Simulation summary

Cd2AgInS4 [Cm]
functional: GGA-PBEsol
ΔH_f: -0.5 eV per atom

C1 Ge5 Si2 [P3m1, No. 156], +0.75% axial strain in the [11-20] direction
functional: HSE06
mean atomic volume: 19 Å³/atom

Hf2 Pd1 Ru1 [Fm-3m, No. 225]
functional: r²SCAN
electronic DOS in a window of about ±0.2 eV centered on the Fermi energy: 0.682 states/eV per atom
mean magnitude of the group velocity on the Fermi surface: 5.235 10⁵ m/s
isotropically averaged Drude plasma energy: 5.541 eV
product of resistivity and electron mean free path, averaged over directions: 8.999 10⁻¹⁶ Ω m²

B1 Ga3 N2 P2 [P-4m2, No. 115], lattice fixed to that of Al3BN2P2
functional: LAK
calculated minimum direct energy gap: 1.012 eV

As2 Se3 [P-3m1, No. 164]
functional: r2SCAN+D3(BJ)
softest optical mode frequency at q = 0 (negative if unstable): 53.83 1/cm

VPt [P4/mmm]
functional: SCAN
mean atomic volume: 14 Å³/atom
experimental value: volume 14.08 Å³/atom (diffraction)

Ca1 Cu1 Ge2 Pd1 [I-4m2, No. 119]
functional: LAK
mean atomic volume: 19 Å³/atom

In2GaAs2P [Cm]
functional: PET-OMAD-S (machine-learned potential)
ΔH_f: -0.2 eV per atom

Sn2GeSi [P3m1], -0.75% biaxial strain in the (11-20) plane
functional: HSE12s
electronic DOS in a window of about ±0.2 eV centered on the Fermi energy: 0.150 states/eV per atom
mean magnitude of the group velocity on the Fermi surface: 4.353 10⁵ m/s

Mg3 O4 V1 [P2/c, No. 13], -2.4% isotropic strain within the (100) plane
functional: r2SCAN0
net magnetic moment μ: 0.0 μB per atom

Al4 Mg1 Sr1 [P6/mmm, No. 191]
functional: GGA-PBEsol
softest optical mode frequency at q = 0 (negative if unstable): 103.2 1/cm
phonon-limited in-plane resistivity ρ_ab at 300 K: 12.99 μΩ·cm
ρ_ph(300 K) along c: 36.01 μΩ·cm
electron-phonon coupling constant λ: 0.674
electronic mean free path ℓ at 300 K: 6.853 nm

PdCu2Ag [P4/mmm]
functional: r²SCAN
ΔH_f: 0.0 eV per atom